DFT results

fcc niobium by LDA -> cell volume per atom 17.7 Å³/atom; vs measured: Nb (Im-3m): volume 18.56 Å³/atom (diffraction)
Hf1 Mo1 N2 [No. 164], +0.75% strain applied along the [1-100] axis by r²SCAN -> cell parameter a 2.972 angstrom, c lattice constant 5.746 angstrom, theoretical density 11.47 g/cm³, avg. NN distance rNN 2.231 angstrom, minimum first-shell coordination distance d_min of N 2.228 angstrom, maximum first-shell N–neighbour separation r_max 2.244 angstrom
Pd2 Pt1 Si4 Ti1 [No. 6] by PET-OMAD-S (machine-learned potential) -> wavenumber of the lowest-lying optical phonon at the Brillouin zone centre (negative if imaginary) 77.49 cm⁻¹
Co3 Mo1 Nb1 Ru3 [No. 6] by SevenNet-l3i5 (machine-learned potential) -> cell volume per atom 13.3 Å³/atom
Cd2PI [R3m], +3% uniaxial strain along [1-100] by PBEsol -> elastic strain energy 4.078 meV/atom, uniaxial stress σ (positive in tension) 1.504 GPa
rock-salt aluminum phosphide [No. 225] by PBEsol -> density of states within about 0.2 eV of the Fermi energy 0.330 states/eV per atom, mean Fermi speed 6.637 10⁵ m/s, energy difference ΔE with respect to the wurtzite phase 201.9 meV/atom
Br1 Cl1 Li1 Na1 [No. 160], -2.25% strain applied along the [0001] axis by PET-MAD-S 1.6 (machine-learned potential) -> cell volume per atom 21.1 Å³/atom
Cu1 O4 Zn3 [No. 12] by HSE06 -> total magnetic moment per atom 0.12 μB/atom
wolframite-type scandium tantalate by PBE -> theoretical lowest direct band-gap energy E_dir 4.070 eV
Ca2Sn [Pnma], +1.5% shear strain between [010] and [100] by PBE -> avg. NN distance rNN 3.219 angstrom, minimum first-shell coordination distance d_min of Sn 3.154 angstrom, maximum first-shell Sn–neighbour separation r_max 3.718 angstrom
double perovskite strontium aluminum tantalate [No. 225] by PBEsol -> theoretical E_gap 3.65 eV
Cl1 Sc1 Te3 Zn2 [No. 187] by optB88-vdW -> cell volume per atom 25.0 Å³/atom